Si₂C₃ (Imma), at 3 GPa; GGA-PBEsol; average volume per atom 9 Å3/atom
Ga₂InN₃ (I4̄m2); r²SCAN; average volume per atom 13 Å3/atom
MgZn3O4 (Pmm2); MACE-MPA-0+D3(BJ) (machine-learned potential); average volume per atom 12 Å3/atom
boron antimonide (P6₃/mmc); rev-vdW-DF2; average volume per atom 23 Å3/atom
CaGaGeH (P3m1), +1% biaxial strain in the (0001) plane; r²SCAN; average volume per atom 18 Å3/atom [measured: unstrained CaGaGeH (P3m1): volume = 17.90 Å³/atom (diffraction)]
SnSi₂ (P6/mmm); r²SCAN; average volume per atom 20 Å3/atom
PbSiCSn (R3m); r²SCAN+rVV10; average volume per atom 20 Å3/atom
ideal beta-cristobalite germania; PBEsol+U; average volume per atom 21 Å3/atom [measured: GeO2 (P42/mnm): volume = 9.22 Å³/atom (diffraction)]
Pt₂ThGe₂ (P4/nmm); r²SCAN+SOC; average volume per atom 19 Å3/atom
GaLuO₃ (P3m1); MACE-MPA-0+D3(BJ) (machine-learned potential); average volume per atom 12 Å3/atom
Fe₅CuSe₆ (P3̄m1), -3% uniaxial strain along [11-20]; GGA-PBEsol (remark: doubtful); average volume per atom 15 Å3/atom
GeSi₃ (P4̄m2), -3% biaxial strain in the (100) plane; GGA-PBE; average volume per atom 20 Å3/atom
NiPdGeSi (Pmn2₁), +3% biaxial strain in the (001) plane; PET-OMAD-S (machine-learned potential); average volume per atom 14 Å3/atom
wurtzite AlSb (P63mc); GGA-PBEsol; average volume per atom 29 Å3/atom [measured: AlSb (F-43m): volume = 28.86 Å³/atom (diffraction)]
CuRb₂SbCl₆ (P3̄m1); GGA-PBEsol; average volume per atom 27 Å3/atom
Ga₂CoFe₂Dy (P6/mmm); GGA-PBE; average volume per atom 15 Å3/atom